First-principles data

With rev-vdW-DF2, we obtain for WReS4 (P21/m) a D(E) averaged from about 0.4 eV below to about 0.4 eV above E_F of 0.323 states/eV per atom.
Calculations on ordered Hf1.5Zr0.5N (Amm2) with SevenNet-l3i5 (machine-learned potential) yield a cell volume per atom of 15.8 Å³/atom.
Calculations on CaLaPd4Ge4 (C2/m) (ε = +3% along [010], all other strain components zero) with PET-OMat-S (machine-learned potential) yield an elastic strain energy of 6.829 meV per atom and a σ (uniaxial, tension positive) of 3.673 GPa.
Calculations on ordered Cd0.5Hg0.25Zn0.25Se (Cm) (+2% biaxial strain parallel to (001)) with PET-OMat-S (machine-learned potential) yield a cell volume per atom of 28.9 Å³/atom.
Calculations on Y2O3 (P-421c) (+2.4% biaxial strain in the (110) plane) with PBEsol yield an effective mass of electrons of 0.51 m₀.
With PBEsol, we obtain for KCo2SbAs (I4mm) a D(E) averaged from about 0.2 eV below to about 0.2 eV above E_F of 0.445 states/eV per atom.
Calculations on Cs2NaYCl6 (P4/mmm) (P4/mmm ordering, 67% unlike pairs) with LDA yield an energy difference ΔE with respect to the Fm-3m ordered configuration of 40.97 meV per atom.
Calculations on K (Im-3m) with PET-MAD-S 1.6 (machine-learned potential) yield a cell volume per atom of 75.4 Å³/atom. Measurements on it find a volume of 71.77 Å³/atom (66 K, diffraction).